DFT results

Formula	Symmetry	System	Functional	Remark	Result	experiment
Ta2W4Nb	#166	-	optB86b-vdW	-	density of states within about 0.2 eV of the Fermi level 0.544 states/eV per atom	-
Hf3Si5	#189	-	DFT-LDA	-	density of states within about 0.2 eV of the Fermi level 0.482 states/eV per atom	-
ordered WSe0.25Te1.75	#8	-	rev-vdW-DF2	-	energy of formation 0.0 eV/atom	-
ordered Ba0.75Ca0.25	#123	-	HSE06 hybrid DFT	doubtful	mean Fermi velocity 2.180 10⁵ m/s	-
HfZrCS	#186	-	LDA+SOC	-	density of states within about 0.2 eV of the Fermi level 0.200 states/eV per atom	-
Ta2Pb	#139	-	DFT-LDA	-	density of states within about 0.2 eV of the Fermi level 0.424 states/eV per atom; mean Fermi velocity 5.356 10⁵ m/s	-
Ti2N (dititanium nitride)	#59	-	r2SCAN meta-GGA	-	energy of formation -1.4 eV/atom	Ti2N (P42/mnm): formation enthalpy -397.4 kJ/mol, or -1.373 eV/atom (handbook value quoted as experimental)
Cs2YAgBr6	#225	-	HSE06 hybrid DFT	-	energy of formation -1.8 eV/atom	-
CuAu-type In0.5Ga0.5P	-	-	MACE-MPA-0 (machine-learned potential)	-	energy of formation -0.3 eV/atom	-
wurtzite beryllium sulfide	-	at 1.5 GPa	TPSS	-	calculated band gap 3.8 eV	BeS (F-43m) at ambient pressure: band gap 5.5 eV
ordered RhCo2Al0.5Ga2.5	#139	-	DFT (PBEsol)	-	transverse speed of sound in a polycrystal 3.054 km/s; elastic Debye temperature 443.1 K	-
SiCN2	#31	+2% biaxial strain in the (001) plane	optB88-vdW	-	energy relative to the unstrained cell 10.37 meV/atom; mean in-plane stress, positive in tension 8.423 GPa	-
rutile germanium dioxide	#136	-1.5% biaxial strain in the (110) plane	r2SCAN meta-GGA	-	volume 9 Å³/atom	unstrained GeO2 (P42/mnm): volume 9.26 Å³/atom (diffraction)
K2YBiSe3S	#6	-	r2SCAN meta-GGA	-	mean distance from S to its 6 nearest neighbours 3.056 Å; mean distance from Se to its 6 nearest neighbours 3.102 Å	-
MnV2S6	C2/m	-	DFT-LDA	doubtful: it includes the strain energy of another functional's geometry	energy of formation -1.0 eV/atom	-
YScGa2N4	#12	on the lattice of YScIn2N4	HSE06 hybrid DFT	-	calculated smallest direct gap 2.437 eV	-
Ca2Co3Au	#166	-	MACE-MPA-0 (machine-learned potential)	-	lowest optical phonon at the zone centre (negative if imaginary) 55.56 cm⁻¹	-
LiAlF4 (lithium tetrafluoroaluminate)	#65	-	r2SCAN meta-GGA	-	density 3.165 g/cm³; mean distance to the nearest neighbour 1.820 Å; lattice constant a 6.155 Å; lattice constant c 2.849 Å; mean distance from the Al site to its 6 nearest neighbours 1.822 Å	-
Ga3BP4	#38	-	DFT (PBEsol)	-	longitudinal speed of sound in a polycrystal 6.709 km/s; transverse speed of sound in a polycrystal 3.964 km/s; elastic Debye temperature 500.9 K	-
YCuGa5	#123	-	r2SCAN meta-GGA	-	density 6.651 g/cm³; mean distance to the nearest neighbour 2.654 Å; lattice constant a 4.314 Å; lattice constant c 6.721 Å; mean distance from the Cu site to its 8 nearest neighbours 2.528 Å	-
PtZnIn2	P63/mmc	-	PET-OMAD-S (machine-learned potential)	without LO-TO splitting	top optical phonon 176 cm-1	-
cubic CsVF3	-	-	SevenNet-l3i5 (machine-learned potential)	-	shear modulus (Hill average) 36.90 GPa; Young's modulus (Hill average) 95.24 GPa; Poisson's ratio (Hill average) 0.290; longitudinal speed of sound in a polycrystal 5.060 km/s; transverse speed of sound in a polycrystal 2.749 km/s; elastic Debye temperature 359.5 K	-
Fr2GeCl4	I4/mmm	-	r2SCAN meta-GGA	doubtful: two programs disagree under PBEsol	mean electronic relative permittivity 3.825; long-wavelength refractive index (mean over directions) 1.956	-
InSnCu4	#216	on the lattice of InNbCu4	DFT (PBEsol)	-	density of states within about 0.2 eV of the Fermi level 0.232 states/eV per atom	-